NbFe2Pd8 [C2/m] / PBEsol / average volume per atom 14.3 A^3/atom
Co5NiSn6 [Cmmm] / PBEsol / average volume per atom 15.0 A^3/atom
hexagonal palladium sulfide [P6_3/mmc, #194] / SCAN / average volume per atom 16.2 A^3/atom; vs measured: PdS (P42/m): volume 17.07 Å³/atom (diffraction)
Mn4Sb2AsP [P-3m1] / PBEsol / average volume per atom 15.4 A^3/atom
trigonal Pt3NbS8 [P-3m1, #164], +3.6% biaxial strain in the (0001) plane / r2SCAN+D3(BJ) / average volume per atom 19.3 A^3/atom
monoclinic ZnHg3S3Te [Pm, #6] / PBEsol+D3(BJ) / average volume per atom 25.7 A^3/atom
tetragonal CdZnCu2Mg4Ba2 [P4mm, #99] / PET-OMat-S (machine-learned potential) / average volume per atom 26.1 A^3/atom
zincblende mercury telluride, -2% biaxial strain in the (110) plane / Stillinger-Weber (force field) / average volume per atom 33.0 A^3/atom; vs measured: unstrained HgTe (F-43m): volume 33.85 Å³/atom (diffraction)
orthorhombic carbon dioxide [Pbcn, #60], at 4 GPa / r2SCAN+D3(BJ)-ATM / average volume per atom 11.5 A^3/atom; vs measured: CO2 (Pa-3) at ambient pressure: volume 14.82 Å³/atom (150 K, diffraction)
Nb3WAl2C2 [P3m1] / PBEsol / average volume per atom 14.0 A^3/atom
In3B2As2Sb3 [Cm] / PET-OMAD-S (machine-learned potential) / average volume per atom 24.4 A^3/atom
cubic NiMoW2 [Fm-3m, #225] / r²SCAN / average volume per atom 14.6 A^3/atom
triclinic ordered HgTe0.5S0.5 [P1, #1], +3.6% uniaxial strain along [100] / PBEsol / average volume per atom 27.3 A^3/atom
Ca3MnBi2O9 [P-3m1] / HSEsol / average volume per atom 13.4 A^3/atom
tetragonal Pb2LaNaO6 [P4/mmm, #123] / SevenNet-l3i5 (machine-learned potential) / average volume per atom 15.5 A^3/atom
Pb2ZrO2Se2 [I4/mmm], +1% uniaxial strain along [110] / r2SCAN+SOC / average volume per atom 20.6 A^3/atom